Simulation summary

As measured, ZrTiO4 (alloy, Pbcn) has a band gap of 3.65 eV (diffuse reflectance at room temperature).
Task: estimate the HSE12 result for zirconium titanate in P-421m, no. 113.
Answer: theoretical smallest direct gap 4.537 eV

Q: What does PBEsol give for LaPuBr6 in P-3, no. 147?
A: The mass density is 6.126 g cm⁻³, the average nearest-neighbor distance is 3.001 angstrom, the a-axis length is 7.857 angstrom, the length of lattice vector c is 8.745 angstrom, the mean Pu–neighbor distance (9 nearest neighbors) is 3.024 angstrom and the mean La–neighbor distance (9 nearest neighbors) is 3.079 angstrom.

Q: What does HSEsol give for a (100)-oriented surface of Zn3SSeTe in Imm2, no. 44 (4.0 Å film) (remark: doubtful: it includes the strain energy of another functional's geometry)?
A: The surface energy γ is 0.32 J/m^2.

Task: estimate the HSE06 result for the neutral I vacancy in KMnSbI6 in P312, no. 149 (27-atom cell).
Answer: theoretical energy gap between occupied and unoccupied states 1.490 eV, total magnetic moment per cell 16 μB and max. atomic spin moment ms 4.521 μB

Task: estimate the HSE06 result for a (100)-oriented surface of YRh2As2 in P4/nmm, no. 129 (8.3 Å film) (remark: doubtful: it includes the strain energy of another functional's geometry).
Answer: surface energy γ 1.02 J/m^2

Q: What does r²SCAN+rVV10 give for Ga substituting for Al (site 5 of 5) in Al5P4Sb in Cm, no. 8 (1 in 25)?
A: The substitution energy is 0.24 eV.

Q: What does LDA give for the neutral Si vacancy (site 2 of 4) in SnSi4C in Imm2, no. 44 (30-atom cell)?
A: The N(E) within ~0.4 eV of EF is 0.091 states/eV per atom.

Task: estimate the LDA result for a neutral H interstitial in AgCN4H4 in P-1, no. 2 (40-atom cell).
Answer: total magnetic moment per cell 1 μB